K₄UTeO₈ (space group Cmmm), spin-restricted | r2SCAN+rVV10 | formation energy -2.28 eV atom⁻¹
Tb₅SnTe₄ (space group I4/m) | r2SCAN+rVV10 | formation energy -1.51 eV atom⁻¹
Tb₂Ti₂O₅S₂ (space group I4/mmm) | r2SCAN | formation energy -3.22 eV atom⁻¹
ScGa₃₅Se₃₆ (space group P3m1) | HSE06+D3 | formation energy -0.68 eV atom⁻¹
Zr₅₄Cu (space group P-3m1), spin-restricted | r2SCAN | formation energy 0.04 eV atom⁻¹
ThSnSe (space group P4/nmm) | r2SCAN+rVV10 | formation energy -1.43 eV atom⁻¹
NdCu₂Sn₂ (space group C2/m) | r2SCAN+rVV10 | formation energy -0.49 eV atom⁻¹
SrLaFeO₄ (space group P4/nmm) | r2SCAN+U | formation energy -2.93 eV atom⁻¹
ZrAuZn (space group P6₃/mmc) | r2SCAN | formation energy -0.48 eV atom⁻¹
In₄Sb₂Se₉ (space group P2₁/m) | r2SCAN+rVV10 | formation energy -0.55 eV atom⁻¹
Lu₇Bi₈RuO₃₂ (space group P1) | B3LYP | formation energy -1.90 eV atom⁻¹
GaAlTe₂Se (space group Cc) | HSE06 | formation energy -0.60 eV atom⁻¹
Ti₈Si₈C (space group Pm), spin-restricted | r2SCAN | formation energy -0.64 eV atom⁻¹
BiCuW2O8 (space group C2/m) | r2SCAN+rVV10 | formation energy -1.92 eV atom⁻¹
NaScHfO₄ (space group Pmc2₁) | r2SCAN | formation energy -3.40 eV atom⁻¹
Ta₂NiS₅ (space group Cmcm) | r2SCAN+rVV10 | formation energy -1.06 eV atom⁻¹
Ba₃AlO (space group Pm-3m) | r2SCAN | formation energy -1.20 eV atom⁻¹
CrSn7O16 (space group Immm) | r2SCANh | formation energy -1.87 eV atom⁻¹
Ag8Bi7NbF32 (space group I4/mmm) | r2SCAN0 | formation energy -2.21 eV atom⁻¹
Nb₁₀C₇ (space group C2/m) | r2SCAN+rVV10 | formation energy -0.63 eV atom⁻¹
zincblende GeSi (space group F-43m) | r2SCAN+rVV10 | formation energy 0.01 eV atom⁻¹
Ba2S3 (space group I41md) | HSEsol | formation energy -1.87 eV atom⁻¹
Nb2As4O15 (space group P21) | r2SCAN | formation energy -1.74 eV atom⁻¹
1T-NbS2 (space group P-3m1) | r2SCAN+rVV10 | formation energy -1.18 eV atom⁻¹ [measured: NbS2 (phase not stated): formation enthalpy = -356 kJ/mol, or -1.23 eV/atom (298.15 K)]
tsumgallite (GaO(OH)) | r2SCAN | formation energy -1.72 eV atom⁻¹ [measured: formation enthalpy = -705.1 kJ/mol (powder, from solubility measurements and heat-capacity entropy)]
PdGeTe₄ (space group P2/m) | r2SCAN+rVV10 | formation energy -0.17 eV atom⁻¹
Lu₂CdO₄ (space group Fd-3m) | r2SCAN | formation energy -3.06 eV atom⁻¹
Zr₃O₂ (space group R-3c) | r2SCAN+rVV10 | formation energy -2.35 eV atom⁻¹
Ni₇Si₃ (space group C2/m) | r2SCAN+rVV10 | formation energy -0.47 eV atom⁻¹
BiAsTeSe₂ (space group R3m) | HSE06+D3 | formation energy -0.23 eV atom⁻¹
Sc₂MnFe₃ (space group R-3m) | r2SCAN | formation energy -0.08 eV atom⁻¹
Cu64F (space group F-43m), no spin | r2SCAN | formation energy 0.00 eV atom⁻¹